AM05 gives YbPdCu<sub>4</sub> (space group No. 216) an electronic DOS in a window of about ±0.4 eV centered on the Fermi energy of 0.291 states/eV per atom. GGA-PBEsol predicts that a neutral Rh-on-Zr antisite defect in Zr<sub>3</sub>IrRhAuZn<sub>3</sub> (space group No. 143) (27-atom cell) has an electronic DOS in a window of about ±0.4 eV centered on the Fermi energy of 0.573 states/eV per atom. optB88-vdW predicts that Cd substituting for Zn in SrPtZn (space group Pnma) (25% Cd) has an electronic DOS in a window of about ±0.4 eV centered on the Fermi energy of 0.348 states/eV per atom. HSE predicts that Sc<sub>2</sub>Zr<sub>3</sub>Ti<sub>3</sub>P<sub>4</sub> (space group No. 25) has an electronic DOS in a window of about ±0.4 eV centered on the Fermi energy of 0.535 states/eV per atom. GGA-PBEsol gives SmRh2 (space group Fd-3m) an electronic DOS in a window of about ±0.4 eV centered on the Fermi energy of 3.060 states/eV per atom, a spin polarization near the Fermi level of 80.87 % and a largest local spin magnetic moment μ<sub>spin</sub> of 5.347 μ_B. vdW-DF-cx predicts that O substituting for C in Si5C (space group Cmc21) (1 in 6) has an electronic DOS in a window of about ±0.4 eV centered on the Fermi energy of 0.109 states/eV per atom. GGA-PBEsol gives Ga substituting for Mn in MnB2 (space group P6/mmm) (1 in 8) (remark: not the ground state) an electronic DOS in a window of about ±0.4 eV centered on the Fermi energy of 0.408 states/eV per atom, a spin polarization near the Fermi level of 0.01 %, a net spin magnetic moment per cell of 12.49 μ_B and a largest local spin magnetic moment μ<sub>spin</sub> of 2.261 μ_B. PBEsol+D3(BJ) gives N on the S site in famatinite (Cu<sub>3</sub>SbS<sub>4</sub>) (6.25% N) an electronic DOS in a window of about ±0.4 eV centered on the Fermi energy of 0.365 states/eV per atom. r²SCAN predicts that a neutral O interstitial in CuGe2P3 (space group Imm2) (30-atom cell) has an electronic DOS in a window of about ±0.4 eV centered on the Fermi energy of 0.082 states/eV per atom. r²SCAN gives Pt<sub>8</sub>Cu<sub>3</sub>AgGa<sub>4</sub> (space group No. 71) an electronic DOS in a window of about ±0.4 eV centered on the Fermi energy of 0.249 states/eV per atom and a ΔH<sub>mix</sub> relative to Pt<sub>2</sub>CuGa (I4/mmm) and Pt<sub>2</sub>AgGa (I4/mmm) of 0.737 meV per atom. optPBE-vdW predicts that Ti substituting for Hf in MgHfFe4 (space group F-43m) (1 in 4) (remark: doubtful) has an electronic DOS in a window of about ±0.4 eV centered on the Fermi energy of 0.903 states/eV per atom, a spin polarization near the Fermi level of -2.49 %, a net spin magnetic moment per cell of 23.53 μ_B and a largest local spin magnetic moment μ<sub>spin</sub> of 1.676 μ_B. r²SCAN+SOC predicts that Ba on the Sr site (9-fold site) in Sr<sub>2</sub>Ir<sub>2</sub>InSi (space group No. 99) (1 in 8) has an electronic DOS in a window of about ±0.4 eV centered on the Fermi energy of 0.443 states/eV per atom. HSE12 gives HfZrSbAs (space group P-6m2) an electronic DOS in a window of about ±0.4 eV centered on the Fermi energy of 0.218 states/eV per atom. SCAN+rVV10 predicts that a neutral vacant Mo site in V<sub>2</sub>MoSi (space group No. 40) (32-atom cell) has an electronic DOS in a window of about ±0.4 eV centered on the Fermi energy of 0.722 states/eV per atom. GGA-PBEsol gives LaRh<sub>6</sub>Ge<sub>3</sub>As (space group No. 187) an electronic DOS in a window of about ±0.4 eV centered on the Fermi energy of 0.397 states/eV per atom. AM05 gives calcium ruthenium trioxide (space group No. 182) an electronic DOS in a window of about ±0.4 eV centered on the Fermi energy of 0.575 states/eV per atom. r²SCAN predicts that a neutral Li interstitial in K3ZnF6 (space group I4/m) (30-atom cell) has an electronic DOS in a window of about ±0.4 eV centered on the Fermi energy of 0.520 states/eV per atom. r²SCAN gives Ba2Ag2CoO2Se2 (space group I4/mmm) an electronic DOS in a window of about ±0.4 eV centered on the Fermi energy of 0.067 states/eV per atom, a spin polarization near the Fermi level of -39.41 % and a largest local spin magnetic moment μ<sub>spin</sub> of 2.490 μ_B. In experiments on it, the ordered moment is 3.97 μB (for Co, 5 K, powder neutron diffraction). LDA predicts that Ga on the Sn site (site 2 of 4) in Sn<sub>4</sub>Si<sub>3</sub>Ge<sub>5</sub> (space group No. 8) (12.5% Ga) has an electronic DOS in a window of about ±0.4 eV centered on the Fermi energy of 0.125 states/eV per atom. r²SCAN+SOC gives Mo on the Ti site in D022 titanium trialuminide (1 in 9) an electronic DOS in a window of about ±0.4 eV centered on the Fermi energy of 0.378 states/eV per atom. LDA (VWN) gives Y<sub>2</sub>Sc<sub>2</sub>Sb<sub>3</sub>Te (space group No. 65) an electronic DOS in a window of about ±0.4 eV centered on the Fermi energy of 0.379 states/eV per atom. GGA-PBEsol gives NbAu<sub>2</sub> (space group No. 191) an electronic DOS in a window of about ±0.4 eV centered on the Fermi energy of 0.359 states/eV per atom. GGA-PBEsol predicts that Sc on the Hf site (site 2 of 2) in Hf<sub>4</sub>ZnGeC<sub>2</sub> (space group No. 187) (1 in 16) has an electronic DOS in a window of about ±0.4 eV centered on the Fermi energy of 0.441 states/eV per atom. M11-L predicts that ScHfIr<sub>2</sub> (space group No. 65) has an electronic DOS in a window of about ±0.4 eV centered on the Fermi energy of 0.415 states/eV per atom. HISS predicts that Ca<sub>2</sub>Pt<sub>4</sub>Ga<sub>3</sub>Al (space group No. 115) has an electronic DOS in a window of about ±0.4 eV centered on the Fermi energy of 0.327 states/eV per atom. r²SCAN+SOC predicts that As on the Ge site (next to 3 Hf and 6 Ru) in HfRuGe (space group No. 9) (1 in 12) has an electronic DOS in a window of about ±0.4 eV centered on the Fermi energy of 0.326 states/eV per atom. HSEsol gives Ti4N3 (space group I4/mmm) an electronic DOS in a window of about ±0.4 eV centered on the Fermi energy of 0.386 states/eV per atom. r²SCAN predicts that VPt<sub>2</sub>Pd (space group No. 123) has an electronic DOS in a window of about ±0.4 eV centered on the Fermi energy of 0.907 states/eV per atom, a spin polarization near the Fermi level of 59.31 % and a largest local spin magnetic moment μ<sub>spin</sub> of 1.676 μ_B. GGA-PBEsol gives Sn on the As site in B2 uranium arsenide (1 in 16) an electronic DOS in a window of about ±0.4 eV centered on the Fermi energy of 2.255 states/eV per atom, a spin polarization near the Fermi level of 74.09 %, a net spin magnetic moment per cell of 42.21 μ_B and a largest local spin magnetic moment μ<sub>spin</sub> of 2.207 μ_B. rMS-RPBEl gives Ta on the Sc site (site 2 of 2) in MgSc<sub>4</sub>In<sub>3</sub> (space group No. 51) (1 in 16) an electronic DOS in a window of about ±0.4 eV centered on the Fermi energy of 0.786 states/eV per atom. OFR2 gives a neutral N-on-As antisite defect in Ti<sub>3</sub>AsN (space group No. 63) (30-atom cell) an electronic DOS in a window of about ±0.4 eV centered on the Fermi energy of 0.530 states/eV per atom. r²SCAN gives P on the Se site in Cr<sub>2</sub>AuSe<sub>4</sub> (space group No. 227) (6.25% P) an electronic DOS in a window of about ±0.4 eV centered on the Fermi energy of 0.358 states/eV per atom, a spin polarization near the Fermi level of 33.12 %, a net spin magnetic moment per cell of 21.26 μ_B and a largest local spin magnetic moment μ<sub>spin</sub> of 3.009 μ_B.